Computed values

HfZrNi₂Si₄ (P4mm, #99), 6 GPa by DFT (r2SCAN) => volumetric strain -3.802 %
L12 PdCu₃ by HSE12s => bulk modulus B 130 GPa
TlBi (I4/m, #87) by DFT (PBEsol) => V/N 31.2 A^3/atom
LiYbCd (P6̄m2, #187), -3% [112̄0] uniaxial strain by DFT (PBEsol) => average DOS within approximately ±0.2 eV of the Fermi level 0.714 states/eV per atom, strain-induced change in total energy 2.973 meV atom⁻¹, uniaxial stress (+ tensile, − compressive) -1.115 GPa
Cs₂CdPbO₄ (P1, #1) by DFT (r2SCAN) => V/N 18.2 A^3/atom
C₁₄H₄S₁₂ (P2₁, #4) by r²SCAN+D3(BJ) => direction-averaged hole mass mh (harmonic mean) 1.149 mₑ
C₈H₇BrO₂ (P1̄, #2), 8 GPa by r²SCAN+D3(BJ) => minimum optical phonon frequency ω_min at the Γ point (imaginary modes negative) 76.02 1/cm
MgIr₂Pb₂ (Pmmn, #59) by PET-MAD-S 1.6 (machine-learned potential) => minimum optical phonon frequency ω_min at the Γ point (imaginary modes negative) 49.19 1/cm
CrAu₂ (I4/mmm, #139) by PET-OMat-S (machine-learned potential) => E_form 0.08 eV atom⁻¹
LaYScAlO₆ (R3, #146), -1.5% [112̄0] uniaxial strain by DFT (r2SCAN) (remark: doubtful) => direction-averaged hole mass mh (harmonic mean) 1.837 mₑ
NaBiW2O8 (C2/m) by DFT (r2SCAN) => E_form -2.17 eV atom⁻¹
Cd2La3YO8 (Amm2) by DFT (r2SCAN) => average electron effective mass 0.65 mₑ
KNa₄Cl₅ (Immm, #71) by LAK => theoretical VBM–CBM gap 5.71 eV
Fe₁₄CoPb (Cmmm, #65) by DFT (r2SCAN) => average DOS within approximately ±0.4 eV of the Fermi level 0.535 states/eV per atom, spin polarisation in the vicinity of the Fermi level -40.98 %, largest local magnetic moment (spin contribution) 2.699 μB
Hf₅In₂N₃ (R3̄m, #166) by hybrid DFT (HSE06) => E_form -1.21 eV atom⁻¹
TaNi₇ (C2/m, #12), spin-restricted by DFT (PBEsol) => average DOS within approximately ±0.4 eV of the Fermi level 1.427 states/eV per atom, E − E(FM start) 0.00 meV per Ni atom
Hf₂PtS₂Se₄ (Cm, #8), +2% [001] uniaxial strain, lateral dimensions fixed by HSE06+D3(BJ) => average electron effective mass 1.32 mₑ
GeBi₆Te₁₀ (R3̄m, #166), under biaxial strain of -2.4% in the (0001) plane by r²SCAN+D3(BJ) => cell parameter a 4.262 Å, unit cell dimension c 107.5 Å, crystal density 7.669 g/cm3, mean nearest-neighbour (NN) spacing 3.045 Å, shortest bond length from Bi to its first coordination sphere 3.032 Å, maximum distance from Bi to its first-shell neighbors 3.249 Å; vs lab value: unstrained GeBi6Te10 (R-3m): a = 4.357, c = 101.918 Å (300 K, powder XRD); unstrained GeBi6Te10 (trigonal, R-3m): density = 7.769 g/cm³ (from X-ray cell)
Sr₂SnS₃ (C2/c, #15) by DFT (r2SCAN) => average electron effective mass 0.63 mₑ
CrFe₅Al₂ (I4/mmm, #139), -1.2% [001] uniaxial strain by DFT-LDA => net magnetization 0.45 μB per atom
TiSnN₂H₂ (P4mm, #99) by DFT (PBEsol) (remark: without LO-TO splitting) => highest-frequency Γ mode without LO–TO splitting 900 1/cm
HfNbPtS₆ (P3m1, #156), +2% [112̄0] uniaxial strain by DFT (r2SCAN) => theoretical VBM–CBM gap 0.00 eV
fluorite-type silica by TM (remark: doubtful: it includes the strain energy of another functional's geometry) => E_form -1.72 eV atom⁻¹; vs lab value: SiO2 (alpha, P3121): formation enthalpy = -910.94 kJ/mol (298 K)
MnRhPd₆ (P4/mmm, #123) by DFT (PBEsol) (remark: doubtful) => net magnetization 0.00 μB per atom
B20 chromium monogermanide, 9 GPa by PBEsol+DMFT => largest screened d-shell local moment in the paramagnetic phase 0.743 μB, largest instantaneous d-shell magnetic moment 2.107 μB, quasiparticle mass renormalization 1.765
HfVSi (P4/nmm, #129) by SevenNet-0 (machine-learned potential) => E_form -0.74 eV atom⁻¹
LaAgF₄ (P4/mmm, #123) by PET-MAD-S 1.6 (machine-learned potential) (remark: without LO-TO splitting) => highest-frequency Γ mode without LO–TO splitting 364 1/cm
SnSi₄C₅ (R3m, #160) by GFN1-xTB (tight binding) (remark: without LO-TO splitting) => highest-frequency Γ mode without LO–TO splitting 862 1/cm
Nb₂NiBi (P2₁/m, #11), +1% (010) biaxial strain, out-of-plane dimension fixed by v2-sregTM => average DOS within approximately ±0.2 eV of the Fermi level 0.860 states/eV per atom
Co₂Pt₂PdNi (P4mm, #99) by DFT-LDA => V/N 12.5 A^3/atom
Ba₂Sr₂Zn (I4/mmm, #139) by DFT (PBEsol) => E_form -0.06 eV atom⁻¹
Co₃Mo₂Al (P4/mmm, #123) by MACE-MPA-0 (machine-learned potential) (remark: without LO-TO splitting) => highest-frequency Γ mode without LO–TO splitting 340 1/cm